Benchmark for pyrochlore AgSbO3

Volume. Calculations give 13.6 Å³/atom with r2SCAN, 13.49 Å³/atom with r²SCAN+D4, 13.26 Å³/atom with HSEsol, 14.64 Å³/atom with RPBE, 14.18 Å³/atom with PBE, 13.63 Å³/atom with PBEsol, 13.58 Å³/atom with SCAN, 13.48 Å³/atom with r²SCANh, 13.55 Å³/atom with PET-MAD-S 1.6+D3(BJ) (machine-learned potential), 13.62 Å³/atom with HSE06, 13.6 Å³/atom with PBE0, 14.41 Å³/atom with BEEF-vdW, 14.03 Å³/atom with B3LYP and 13.18 Å³/atom with LDA. In the lab it is 13.44 Å³/atom (298 K, diffraction).

Band gap. Calculations give 2.11 eV with HSE06, 3.05 eV with GW (G0W0 from HSE06), 0.19 eV with PBEsol, 1.21 eV with LAK, on the r²SCAN structure, 2.05 eV with HSE06, corrected for spin-orbit coupling, 0.26 eV with LDA, 2.82 eV with evGW0, 1.65 eV with TASK, on the r²SCAN structure, 0.83 eV with SCAN, 0.95 eV with r2SCAN, 0.14 eV with optB88-vdW, 0.29 eV with revPBE+D3, 0.10 eV with PBE and 2.88 eV with PBE0. Experiment gives 2.3 eV (powder, spectroscopic ellipsometry).

Lattice constant a. Calculations give 10.36 Å with optB86b-vdW, 10.29 Å with r2SCAN, 10.39 Å with optB88-vdW, 10.18 Å with LDA, 10.21 Å with HSE06+D3, 10.2 Å with HSEsol, 10.29 Å with PBE0, 10.26 Å with r²SCANh, 10.43 Å with PBE, 10.21 Å with r²SCAN0, 10.29 Å with PBEsol, 10.35 Å with vdW-DF3-opt2, 10.25 Å with r²SCAN+D3 and 10.29 Å with HSE06. Measurements give 10.244 Å (298 K, diffraction), 10.25 Å, 10.27 Å (powder X-ray diffraction) and 10.32 Å (pyrochlore type, X-ray powder diffraction).